Task: estimate the MACE-MPA-0 (machine-learned potential) result for MgBa2S2I2 in I4/mmm, No. 139.
Answer: volume 32.6 Å³ per atom

Task: estimate the DFT-PBEsol result for TaCaSrBaO6 in Cm, No. 8.
Answer: volume 14.6 Å³ per atom

Task: estimate the DFT-r2SCAN result for Ir2Fe2O7 in Fd-3m, No. 227 (remark: not the ground state).
Answer: volume 10.4 Å³ per atom

Q: What does PET-OMat-S+D3(BJ) (machine-learned potential) give for BaPb2Br3I3 in P-6?
A: The volume is 33.3 Å³ per atom.

Task: estimate the HSE12 result for AlAu2Ag4Cu2 in Cm, No. 8.
Answer: volume 16.1 Å³ per atom

Task: estimate the DFT-r2SCAN result for CaRbCl3 in P4/mbm, No. 127.
Answer: volume 30.2 Å³ per atom

Q: What does DFT-r2SCAN give for Pt5Cr in P-62m, No. 189?
A: The volume is 15.2 Å³ per atom.

Task: estimate the PET-MAD-S 1.6+D3(BJ) (machine-learned potential) result for CdAt2 in R-3m, No. 166.
Answer: volume 37.5 Å³ per atom

Q: What does PET-OMat-S (machine-learned potential) give for Co4MgGe6 in I-42m, No. 121?
A: The volume is 15.0 Å³ per atom.

Task: estimate the PET-OMat-S (machine-learned potential) result for In5PAs2Sb2 in I-4m2, No. 119.
Answer: volume 31.6 Å³ per atom

Task: estimate the MACE-MPA-0 (machine-learned potential) result for Ni5Sc4Sr in P4/mmm, No. 123.
Answer: volume 17.4 Å³ per atom

Q: What does LAK give for LaRh3In4 in Im-3m?
A: The volume is 21.5 Å³ per atom.

Task: estimate the DFT-r2SCAN result for CuNi3Al6 in Amm2.
Answer: volume 12.7 Å³ per atom

Task: estimate the Stillinger-Weber (force field) result for CdZn4S3Se2 in I-4m2.
Answer: volume 21.9 Å³ per atom

Q: What does PET-MAD-S 1.6+D3(BJ) (machine-learned potential) give for W2ZrO8 in C2/m, No. 12 (remark: doubtful: it relaxed to a cell whose proportions differ from the given one's by over 8%)?
A: The volume is 14.9 Å³ per atom.
When W2ZrO8 (P213) is measured, the volume is 17.44 Å³/atom (diffraction).

Q: What does DFT-PBEsol give for Y3AgZn2 in P4/mmm?
A: The volume is 22.1 Å³ per atom.

Task: estimate the PET-OMAD-S (machine-learned potential) result for PdIrGe2 in Pmn21, No. 31.
Answer: volume 15.5 Å³ per atom

Q: What does DFT-PBEsol give for Pd4RuFe3Sc8 in I4/mmm, No. 139?
A: The volume is 16.0 Å³ per atom.

Q: What does DFT-r2SCAN give for Ir2Cu3Al3 in P3m1?
A: The volume is 14.3 Å³ per atom.

Q: What does SevenNet-0 (machine-learned potential) give for A15 Cr3Ru in Pm-3n?
A: The volume is 12.4 Å³ per atom.

Q: What does DFT-PBEsol give for WTi2Hf3 in Cmmm, No. 65?
A: The volume is 18.8 Å³ per atom.

Task: estimate the r2SCAN+D3(BJ) result for Cu3SrSi2 in P63/mmc, No. 194.
Answer: volume 16.5 Å³ per atom

Task: estimate the DFT-PBEsol result for Hf2Zr2FeNiAs2 in Pm.
Answer: volume 17.0 Å³ per atom

Task: estimate the DFT-HSE06 result for CsI2F in P4/mmm, No. 123.
Answer: volume 39.9 Å³ per atom

Q: What does PET-MAD-S 1.6 (machine-learned potential) give for Al4Cu in I4/mmm, No. 139?
A: The volume is 14.8 Å³ per atom.

Task: estimate the PET-MAD-S 1.6 (machine-learned potential) result for Ag4Pt4Sc3Y in Cm, No. 8.
Answer: volume 18.5 Å³ per atom

Q: What does PET-OMat-S (machine-learned potential) give for Na2SnCl4 in Cmmm?
A: The volume is 28.3 Å³ per atom.

Task: estimate the EAM (force field) result for NiPt5Co4 in P4/mmm, No. 123.
Answer: volume 12.8 Å³ per atom

Q: What does DFT-HSE06 give for HfSiSe4 in I41/a, No. 88?
A: The volume is 21.6 Å³ per atom.

Task: estimate the DFT-PBEsol result for NbCrCN in R3m, No. 160.
Answer: volume 9.7 Å³ per atom

Task: estimate the DFT-PBEsol result for Mg2NiTe3 in P6322 (remark: not the ground state; doubtful).
Answer: volume 23.0 Å³ per atom

Q: What does DFT-r2SCAN give for cotunnite PbCl2?
A: The volume is 27.1 Å³ per atom.
As measured, it has a volume of 25.91 Å³/atom (diffraction).